O$_{12}$P$_{4}$Ti (Pbcn, no. 60), NM calculation / DFT-r2SCAN / cell volume per atom: 12.8 Å3/atom
La4WSi5O18 (P1), no spin / DFT-r2SCAN / cell volume per atom: 14.1 Å3/atom
As3Te4 (R-3m) / r²SCAN+D4 / cell volume per atom: 26.9 Å3/atom
PbZn15Ge16O48 (R3) / r²SCANh / cell volume per atom: 10.0 Å3/atom
NiV11O18 (P1) / DFT-HSE06 / cell volume per atom: 10.0 Å3/atom
orthorhombic SrPbO3 (Pnma) / DFT-HSE06 / cell volume per atom: 14.6 Å3/atom; vs experimental value: volume 14.54 Å³/atom (diffraction)
Pt$_{2}$SmZn$_{3}$ (P6/mmm, no. 191) / DFT-r2SCAN / cell volume per atom: 17.4 Å3/atom
YCuTeS (P21/c) / r²SCAN+rVV10 / cell volume per atom: 21.4 Å3/atom
AgAlSe$_{4}$Si (I$\bar{4}$, no. 82) / r²SCAN+rVV10 / cell volume per atom: 24.9 Å3/atom
AlSbTeZn (P3m1, no. 156) / HSE06+D3 / cell volume per atom: 27.9 Å3/atom
Nb$_{3}$Te (P4/nmm, no. 129) / DFT-r2SCAN / cell volume per atom: 21.2 Å3/atom
In$_{11}$Sr$_{3}$ (Immm, no. 71) / r²SCAN+rVV10 / cell volume per atom: 27.9 Å3/atom; vs experimental value: volume 28.10 Å³/atom (170 K, diffraction)
Ba$_{8}$Mn$_{8}$O$_{21}$ (Pm, no. 6) / r²SCAN+U / cell volume per atom: 14.2 Å3/atom
Cd$_{2}$O$_{3}$Zn (Imm2, no. 44) / DFT-r2SCAN / cell volume per atom: 14.6 Å3/atom
SrGeO3 (Pm-3m) / HSEsol / cell volume per atom: 10.7 Å3/atom; vs experimental value: SrGeO3 (C2/c): volume 15.91 Å³/atom (293 K, diffraction)
NaNbO$_{6}$SnSr (F$\bar{4}$3m, no. 216) / r²SCAN+rVV10 / cell volume per atom: 12.8 Å3/atom